Q: What does r2SCAN+D3(BJ) give for TaSeS (space group Pm)?
A: The theoretical VBM–CBM gap is 0.0 eV.
When TaSeS (phase not stated) is measured, the band gap is 0 eV (a metal, no gap).

Q: What does HSE06 give for the (10-10) surface of Y3PtAl3Ge2 (space group P-62m) (18.0 Å film)?
A: The theoretical VBM–CBM gap is 0.0 eV.

Task: estimate the HSE06 result for a (100) slab of VCuAl (space group #129) (film thickness 7.6 Å).
Answer: theoretical VBM–CBM gap 0.0 eV

Task: estimate the LDA result for a two-dimensional (2D) nanosheet of AuHS (space group #39) (3L).
Answer: theoretical VBM–CBM gap 1.9 eV

Task: estimate the vdW-DF3-opt1 result for CsSr2SbO5 (space group Immm).
Answer: theoretical VBM–CBM gap 2.5 eV

Task: estimate the HISS+SOC result for the (001) surface of MgSe2 (space group C2/m) (9.7 Å film).
Answer: theoretical VBM–CBM gap 2.4 eV

Q: What does HSE03 give for a (100) slab of Pd3Ni (space group #139) (film thickness 5.7 Å)?
A: The theoretical VBM–CBM gap is 0.0 eV.

Q: What does r2SCAN give for BaHOCl (space group Pnma)?
A: The theoretical VBM–CBM gap is 5.7 eV.

Q: What does BLYP give for Ti4Fe2Ir4Pd2ZnGa3 (space group Fmm2)?
A: The theoretical VBM–CBM gap is 0.0 eV.

Q: What does PBEsol give for Ba6Sc3AlO12 (space group #38)?
A: The theoretical VBM–CBM gap is 1.8 eV.

Task: estimate the rMS-RPBEl result for SmSF (space group #129).
Answer: theoretical VBM–CBM gap 0.0 eV
In experiments on it, the band gap is 2.53 eV (optical absorption edge).

Q: What does PBEsol give for a (10-10) slab of TiNbGe (space group #189) (film thickness 17.8 Å)?
A: The theoretical VBM–CBM gap is 0.0 eV.

Task: estimate the r2SCAN result for the (11-20) surface of SrGaSi (space group P-6m2) (4.2 Å film).
Answer: theoretical VBM–CBM gap 0.0 eV

Q: What does HSE06 give for a (101) slab of CaLa2Cu2O6 (space group #139) (film thickness 7.4 Å)?
A: The theoretical VBM–CBM gap is 0.0 eV.

Task: estimate the HSE06 result for a (100) slab of PbSn2Te3 (space group #71) (film thickness 9.0 Å).
Answer: theoretical VBM–CBM gap 1.0 eV

Task: estimate the evGW0@PBEsol result for IrSbS (space group #29).
Answer: theoretical VBM–CBM gap 1.4 eV